Computed values

r2SCAN run on AlGa6Sb7 (space group P1, triclinic) finished: cell parameter a = 4.346 angstrom, lattice constant b = 9.697 angstrom, c-axis lattice parameter = 10.63 angstrom
r2SCAN run on In5N2As3 (space group Cm, monoclinic), sulfur replacing nitrogen (S_{N}), 1 of 6 replaced finished: cell parameter a = 6.924 angstrom, lattice constant b = 20.50 angstrom, c-axis lattice parameter = 4.066 angstrom, ⟨d⟩ from the doped site to its 4 NNs = 2.659 angstrom, relative change in mean atomic volume = 4.374 %
r2SCAN run on W5Ti2C3N4 (space group P3m1, trigonal), oxygen replacing nitrogen (O_{N}) (site 3 of 4), x_O = 25% finished: cell parameter a = 2.893 angstrom, c-axis lattice parameter = 19.84 angstrom, ⟨d⟩ from the doped site to its 6 NNs = 2.231 angstrom, relative change in mean atomic volume = 0.440 %
r2SCAN run on FeSr2O3 (space group Immm, orthorhombic) finished: cell parameter a = 3.551 angstrom, lattice constant b = 3.919 angstrom, c-axis lattice parameter = 12.90 angstrom
r2SCAN run on CuYMg4 (space group Cmmm, orthorhombic), lead replacing magnesium (Pb_{Mg}) (site 2 of 6), 1 of 32 replaced finished: cell parameter a = 13.49 angstrom, lattice constant b = 20.27 angstrom, c-axis lattice parameter = 3.863 angstrom, ⟨d⟩ from the doped site to its 12 NNs = 3.252 angstrom, relative change in mean atomic volume = -0.055 %
r2SCAN run on ScY2N3 (space group Immm, orthorhombic), selenium replacing nitrogen (Se_{N}) (site 2 of 2), x_Se = 6.67% finished: cell parameter a = 3.411 angstrom, lattice constant b = 4.874 angstrom, c-axis lattice parameter = 10.23 angstrom, ⟨d⟩ from the doped site to its 6 NNs = 2.633 angstrom, relative change in mean atomic volume = 4.281 %
PBEsol run on AlCu2Ba, (10-10) surface slab, ≈7-Å-thick layer, indices in the ordered crystal's lattice basis finished: cell parameter a = 4.279 angstrom, lattice constant b = 11.21 angstrom, average nearest-neighbor distance ⟨d_NN⟩ = 2.606 angstrom, thickness t measured between outermost atomic centres = 6.176 angstrom
r2SCAN run on Ga4Cu4InMg15 (space group C2, monoclinic) finished: cell parameter a = 13.87 angstrom, lattice constant b = 9.427 angstrom, c-axis lattice parameter = 9.405 angstrom
r2SCAN run on B20 PtAl (space group P213), Pd substituting for Al, 1 in 16 finished: cell parameter a = 4.890 angstrom, ⟨d⟩ from the doped site to its 7 NNs = 2.739 angstrom, relative change in mean atomic volume = 0.745 %
r2SCAN run on IrLiF6 (space group R-3, rhombohedral) finished: cell parameter a = 4.984 angstrom, c-axis lattice parameter = 13.61 angstrom, mass per unit volume = 5.329 g/cm3, average nearest-neighbor distance ⟨d_NN⟩ = 1.904 angstrom, closest atom–atom distance = 1.889 angstrom [measured: a = 5.061, c = 13.626 Å (diffraction)]
r2SCAN run on AlGa2P3 (space group Pm, monoclinic), silicon replacing aluminum (Si_{Al}) (site 1 of 2), 1 of 4 replaced finished: cell parameter a = 6.694 angstrom, lattice constant b = 3.856 angstrom, c-axis lattice parameter = 9.366 angstrom, ⟨d⟩ from the doped site to its 4 NNs = 2.296 angstrom, relative change in mean atomic volume = -1.079 %
r2SCAN run on Al2Zn2Ca (space group Cmme, orthorhombic), thallium replacing aluminum (Tl_{Al}) (5-fold site), 1 of 12 replaced finished: cell parameter a = 5.914 angstrom, lattice constant b = 5.928 angstrom, c-axis lattice parameter = 11.15 angstrom, ⟨d⟩ from the doped site to its 5 NNs = 2.723 angstrom, relative change in mean atomic volume = 1.709 %
r2SCAN run on VTaO5 (space group Pnma, orthorhombic) finished: cell parameter a = 11.91 angstrom, lattice constant b = 5.560 angstrom, c-axis lattice parameter = 6.985 angstrom [measured: a = 11.86, b = 5.516, c = 6.928 Å (diffraction, on the paper's own axes)]
r2SCAN run on Pb4SeTe3 (space group Pm, monoclinic) finished: cell parameter a = 7.744 angstrom, lattice constant b = 4.471 angstrom, c-axis lattice parameter = 8.042 angstrom
r2SCAN run on Pd2NiZn (space group P4/mmm) finished: cell parameter a = 4.247 angstrom, c-axis lattice parameter = 2.944 angstrom
r2SCAN run on MnCo2Ge (space group Fm-3m), As substituting for Co, 1 in 16 finished: cell parameter a = 5.744 angstrom, ⟨d⟩ from the doped site to its 8 NNs = 2.587 angstrom, relative change in mean atomic volume = 3.132 %
r2SCAN run on TiWSiC3 (space group P3m1, trigonal), nitrogen replacing carbon (N_{C}) (next to 1 Ti and 3 W), 1 of 12 replaced finished: cell parameter a = 3.157 angstrom, c-axis lattice parameter = 8.328 angstrom, ⟨d⟩ from the doped site to its 4 NNs = 2.013 angstrom, relative change in mean atomic volume = -0.989 %
r2SCAN run on NbPd9Ag2 (space group P4/mmm) finished: cell parameter a = 3.954 angstrom, c-axis lattice parameter = 11.84 angstrom
r2SCAN run on Mg2NiGa8 (space group Cmmm), Pb substituting for Ga (site 2 of 3), 1 in 24 finished: cell parameter a = 5.950 angstrom, lattice constant b = 5.854 angstrom, c-axis lattice parameter = 10.94 angstrom, ⟨d⟩ from the doped site to its 12 NNs = 3.063 angstrom, relative change in mean atomic volume = 3.184 %
PBEsol run on ilmenite-type SnCaO3 finished: cell parameter a = 5.504 angstrom, c-axis lattice parameter = 15.23 angstrom [measured: a = 5.487, c = 15.287 Å (diffraction)]
r2SCAN run on AlNaSe2 (space group C2/c, monoclinic) finished: cell parameter a = 8.721 angstrom, lattice constant b = 9.178 angstrom, c-axis lattice parameter = 6.239 angstrom
PBEsol run on B2 CoSi, niobium replacing cobalt (Nb_{Co}), x_Nb = 6.25% finished: cell parameter a = 2.792 angstrom, ⟨d⟩ from the doped site to its 8 NNs = 2.505 angstrom, relative change in mean atomic volume = 3.495 %
r2SCAN run on alpha′-AlH3, zinc replacing aluminum (Zn_{Al}) (site 1 of 2), 1 of 18 replaced finished: cell parameter a = 6.467 angstrom, lattice constant b = 11.07 angstrom, c-axis lattice parameter = 6.574 angstrom, ⟨d⟩ from the doped site to its 6 NNs = 1.715 angstrom, relative change in mean atomic volume = 0.528 %
r2SCAN run on PbSe2 (space group I4/mcm, tetragonal), germanium replacing selenium (Ge_{Se}), 1 of 16 replaced finished: cell parameter a = 6.462 angstrom, c-axis lattice parameter = 7.808 angstrom, mean distance between the dopant and the closest atom = 2.369 angstrom, relative change in mean atomic volume = -0.440 %